DFT results

1. rhombohedral Bi2 Ge1 Te4 (#160), ε_biax = -1.5% in the (0001) plane: GFN1-xTB (tight binding) cell volume per atom 28 A^3/atom; vs lab value: unstrained Bi2 Ge1 Te4 (R-3m): volume = 29.61 Å³/atom (diffraction)
2. trigonal Cd1 Hg1 S1 Se1 (#156), +1.6% uniaxial strain parallel to [0001]: LDA (remark: without LO-TO splitting) top zone-centre optical mode 264 cm⁻¹
3. tetragonal As1 Cu2 Mn2 Sb1 (#99), +1.2% uniaxial strain parallel to [001]: MACE-MPA-0 (machine-learned potential) (remark: not the ground state) energy difference ΔE with respect to the unstrained lattice 0.532 meV atom⁻¹, uniaxial stress (tension positive) 0.890 GPa
4. tetragonal Cu3 Ni2 (#123): PBE crystallographic density Dx 8.918 g/cm^3, ⟨dNN⟩ 2.523 Å, cell parameter a 2.525 Å, c-axis lattice parameter 17.99 Å, average distance from the Cu site to its 12 nearest neighbors 2.536 Å
5. orthorhombic O4 Ti1 Zr1 (#31), +2% uniaxial strain parallel to [100]: PET-MAD-S 1.6 (machine-learned potential) cell volume per atom 19 A^3/atom
6. trigonal Ge2 Sb1 Sc1 Te5 (#156), +1% biaxial strain parallel to (0001), zero out-of-plane strain: LDA computed bandgap energy 0.4 eV
7. hexagonal Zn3 Zr1 (#194): PBE crystallographic density Dx 7.230 g/cm^3, ⟨dNN⟩ 2.747 Å, cell parameter a 5.899 Å, c-axis lattice parameter 4.379 Å, average distance from the Zr site to its 12 nearest neighbors 2.890 Å
8. HfZrMo4 (F-43m): PBEsol (remark: without LO-TO splitting) top zone-centre optical mode 338 cm⁻¹
9. wurtzite CdSe, +2% uniaxial strain parallel to [0001]: bond-order (force field) lowest zone-center optical phonon frequency (negative if imaginary) 56.53 cm⁻¹
10. orthorhombic F2 Hf1 I2 (#65), 1.5 GPa: vdW-DF-C09 (remark: doubtful) electron band mass 1.06 m0
11. tetragonal La2 Mg1 O4 (#139): PBEsol E_form -3.3 eV atom⁻¹
12. monoclinic Nb2 O10 P1 V1 (#6): r²SCAN average distance from the P site to its 6 nearest neighbors 1.878 Å
13. trigonal Al1 In1 N4 Y2 (#156), ε_biax = -1% in the (0001) plane: HSE06@PBE computed minimum direct energy gap 2.130 eV
14. rhombohedral Bi3 In1 S3 Se3 (#160), ε_biax = +1% in the (001) plane: PBE+D3(BJ) direction-averaged hole mass mh (harmonic mean) 0.614 m0, energy difference ΔE with respect to the unstrained lattice 1.425 meV atom⁻¹, mean in-plane normal stress in the tension-positive convention 0.898 GPa
15. In4SSeTe4 (C2/m), at 4 GPa: SCAN N(E) within ~0.2 eV of EF 0.297 states/eV per atom
16. Ga5N4As (I-4m2): AM05 N(E) within ~0.2 eV of EF 0.088 states/eV per atom